First-principles data

Crystal	Space group	Case	Functional	Remark	Result	observed
MgLi4P2	#136	-	r²SCAN	doubtful: two programs disagree under PBEsol	V/N 15 Å^3/atom	-
ordered LiGaSe0.5S0.5Te	#1	-	mBJ	doubtful	electron effective mass 0.65 m_e	-
Y2RhAgAl4	#38	-	PBEsol	-	V/N 19 Å^3/atom	-
Ag2ZnVTe4	#82	-	PET-OMat-S (machine-learned potential)	-	lowest zone-center optical phonon frequency (negative if imaginary) 34.12 cm^-1	-
TiOs2Pb	#225	-	HISS	without LO-TO splitting	highest-frequency Γ mode without LO–TO splitting 227 cm^-1	-
LaSrPdAg	#38	-	PBEsol	-	incompressibility 40 GPa	-
In2AlAsSb2	#156	biaxially strained by +1% in the (0001) plane	r²SCAN	-	lowest zone-center optical phonon frequency (negative if imaginary) 26.01 cm^-1	-
Cu2HgSnTe4	I-42m	-	PET-OMAD-S (machine-learned potential)	-	lattice thermal conductivity at room temperature, averaged over x, y and z 2.168 W/mK; κL perpendicular to c at room temperature 2.344 W/mK; c-axis phonon thermal conductivity κph at room temperature 1.814 W/mK; lattice thermal conductivity (κxx + κyy + κzz)/3 at room temperature with one isotope per element 2.182 W/mK	thermal conductivity 1.1 W/(m K) (295 K, less the electrons' part, lattice part)
Nb6IrRh	#200	-	r²SCAN	-	longitudinal wave speed cL in a polycrystal 5.906 km s⁻¹; S-wave velocity of the polycrystalline material 3.147 km s⁻¹; Debye temperature derived from elastic moduli 406.8 K	-
ordered Cd0.5Zn0.5SnAs2	#82	pressurized to 4.5 GPa	WC	-	V/N 25 Å^3/atom	-
Nb5TiCN5	P3m1	-	PBEsol	-	lowest zone-center optical phonon frequency (negative if imaginary) 82.42 cm^-1; phonon-limited basal-plane resistivity at room temperature 17.89 μΩ-cm; ρph(300 K) along c 123.1 μΩ-cm; electron-phonon coupling strength λ 0.263; electron mean free path λ (300 K) 7.735 nm	-
Ti2CuZn	#139	-	PBEsol	-	V/N 14 Å^3/atom	-
Ca5Mg	#187	-	r²SCAN	-	ΔHf 0.0 eV per atom	-
ordered CuS0.5Te0.5	#122	-	PBEsol	without LO-TO splitting	highest-frequency Γ mode without LO–TO splitting 334 cm^-1	-
carbon tetrafluoride phase II	-	pressurized to 1 GPa	rVV10	-	V/N 12 Å^3/atom	CF4 (C2/c) at ambient pressure: volume 13.28 Å³/atom (diffraction)
MnNi	#65	-	PET-OMat-S (machine-learned potential)	without LO-TO splitting	highest-frequency Γ mode without LO–TO splitting 264 cm^-1	-
ordered Sc0.75In0.25N	#139	pressurized to 3 GPa	evGW@r2SCAN	-	computed energy gap 1.9 eV	-
perovskite gadolinium scandate	-	ε_[100] = +1%, uniaxial	PBEsol	-	maximum first-shell Sc–neighbour separation r_max 2.108 Å; strain averaged over the two transverse directions -0.332 %	-
ordered AlSb0.25P0.75	#4	-	HISS	-	computed energy gap 1.5 eV	-
Cu7Si	#225	ε = +1% along [110], all other strain components zero	PBEsol	-	density of states within about 0.2 eV of the Fermi energy 0.279 states/eV per atom; E(ε) − E(0) 0.961 meV per atom; stress along the uniaxial loading direction (positive for tension) 2.671 GPa	-
Ba2H3Cl	#164	-	PBEsol	-	computed smallest direct gap 2.462 eV	-
orthorhombic silver sulfate	#70	-	r2SCAN0+SOC	-	computed smallest direct gap 4.255 eV	-
YTeBr	#59	biaxially strained by +2% in the (001) plane	GW (G0W0 from HSE06)	-	computed energy gap 2.8 eV	-
InAl2P2N	#119	-	PBEsol	-	ΔHf -0.5 eV per atom	-
ZnCd3SSe2Te	Cm	+2% uniaxial strain along [010]	Stillinger-Weber (force field)	without LO-TO splitting	highest-frequency Γ mode without LO–TO splitting 397 cm^-1	-
Mn4Pd4Ge	#139	-	HSE06	not the ground state	V/N 16 Å^3/atom	-
Na3In3SeS5	P31m	-	optB86b-vdW	-	computed energy gap 1.7 eV	-
V2SnPtS8	#156	-	r2SCAN+rVV10	-	total magnetic moment per atom 0.2 μ_B/atom	-
Rb2CdF2Br2	#139	-	HSE06	-	lowest zone-center optical phonon frequency (negative if imaginary) 43.51 cm^-1	-
ordered In0.5Ga0.25Al0.25P0.75Sb0.25	#8	-	r²SCAN	-	computed energy gap 0.6 eV	-
ordered Mg0.8Hg0.2S0.4Se0.6	#160	applied [11-20]–[0001] shear of +2.4%	PBEsol	without LO-TO splitting	highest-frequency Γ mode without LO–TO splitting 376 cm^-1	-
WMoIrAl	#216	-	MACE-MPA-0 (machine-learned potential)	-	ΔHf -0.3 eV per atom	-